Simulation summary

Co<sub>4</sub>FeRu<sub>3</sub> in Im-3m by PBEsol => net magnetization 1.5 μB per atom
Y<sub>2</sub>Sc<sub>6</sub>C in Fm-3m by r2SCAN => formation energy from the elements -0.1 eV atom⁻¹
anti-NiAs-type NbN, uniaxially strained by -1.6% along [0001] by HSE06 => density of states within about 0.2 eV of the Fermi energy 0.133 states/eV per atom, strain-induced change in total energy 5.683 meV/atom, uniaxial tensile stress (negative in compression) -10.77 GPa
L12 ZrPt3 in Pm-3m, +1.5% biaxial strain in the (001) plane by r2SCAN+rVV10 => volume per atom 16 A^3/atom; vs expt.: unstrained ZrPt3 (Pm-3m): volume 15.88 Å³/atom (diffraction)
half-Heusler TiCoAs in F-43m, at 16 GPa by r2SCAN => frequency of the lowest Γ-point optical mode (negative values denote imaginary frequencies) 290.8 1/cm, κ<sub>l</sub>,avg (300 K) 48.69 W m-1 K-1, average lattice thermal conductivity of the isotopically pure crystal at 300 K 50.02 W m-1 K-1
RbAg<sub>3</sub>Te<sub>2</sub> in P-3m1, +1.6% biaxial strain parallel to (0001), zero out-of-plane strain by PBEsol => calculated bandgap energy 1.5 eV
Mg<sub>2</sub>Al<sub>2</sub>Te<sub>4</sub>Se in P-3m1, uniaxially strained by -0.5% along [1-100] by PBEsol+D3(BJ) => calculated bandgap energy 0.8 eV
ordered In0.25Ga0.25Al0.5N in C2/m, monoclinic, at 8 GPa by HSE06 => cell length a 9.882 Å, unit-cell parameter b 2.961 Å, cell parameter along the c axis 5.161 Å, density 6.576 g/cm³, mean nearest-neighbour (NN) spacing 2.033 Å, d<sub>min</sub>(N–first shell) 1.990 Å
NaBHfO4 in I-4 by LDA+U => electron band mass 0.59 m_0
EuMn2Bi2 in P-3m1 by HSE12s (remark: not the ground state) => bulk elastic modulus 38 GPa
YVOSe<sub>2</sub> in C2/m by r2SCAN => calculated bandgap energy 0.0 eV
Sc<sub>3</sub>Te<sub>2</sub>Se in P-3m1 by SCAN => density of states within about 0.2 eV of the Fermi energy 0.747 states/eV per atom
TiFeCoSi in F-43m, on the lattice of CrFeCoSi by BLYP => net magnetization 0.2 μB per atom; vs expt.: unstrained TiFeCoSi (F-43m): saturation moment per atom 0.3108 μB (magnetometry)
GeSi<sub>7</sub> in Cm by LDA => calculated bandgap energy 0.5 eV
AuGeAs in R3m by HSE06 => electron band mass 0.18 m_0
Zr2SnS2Se4 in P3m1, +1.2% uniaxial strain along [11-20] by HISS => calculated lowest direct band-gap energy E<sub>dir</sub> 1.953 eV